First-principles data

matlockite-type BaClF / GGA-PBEsol / bulk modulus 48 GPa [lab value: bulk modulus 44 GPa (single crystal, 298 K, ultrasonic pulse echo and Brillouin scattering)]
Fe2O6PbSn (space group P4/mmm, tetragonal) / PET-OMat-S (machine-learned potential) / bulk modulus 141 GPa
Si7Sn (space group Amm2, orthorhombic), constrained to the GeSi7 lattice / GFN1-xTB (tight binding) / bulk modulus 97 GPa
Al2GaInO6 (space group R3, rhombohedral) / GGA-PBEsol / bulk modulus 211 GPa
SnSiO4 (space group C2) / GGA-PBEsol / bulk modulus 22 GPa
Al2InN4Sc (space group I-4, tetragonal) / MACE-MPA-0 (machine-learned potential) / bulk modulus 156 GPa
InTe (space group Fm-3m) / GGA-PBE / bulk modulus 41 GPa [lab value: bulk modulus 69.7 GPa (6-coordinate)]
InO3Sc (space group R3, rhombohedral) / GGA-PBE / bulk modulus 126 GPa
B2 TiZn / GGA-PBE / bulk modulus 113 GPa
TaCrN2 (space group P-3m1) / SevenNet-l3i5 (machine-learned potential) / bulk modulus 247 GPa
HfN2Zr (space group Fdd2, orthorhombic) / PET-MAD-S 1.6 (machine-learned potential) / bulk modulus 226 GPa
Sb2SSeI2 (space group Pmn21) / MACE-MPA-0+D3(BJ) (machine-learned potential) / bulk modulus 23 GPa
Si7Ge (space group P-43m) / GFN1-xTB (tight binding) / bulk modulus 82 GPa
B20 RuGe (space group P213) / DFT-LDA / bulk modulus 206 GPa
AlAs4Ga2Y (space group Pm, monoclinic) / MACE-MPA-0 (machine-learned potential) / bulk modulus 57 GPa
Bi3As5O12 (space group P1) / SevenNet-0+D3(BJ) (machine-learned potential) / bulk modulus 21 GPa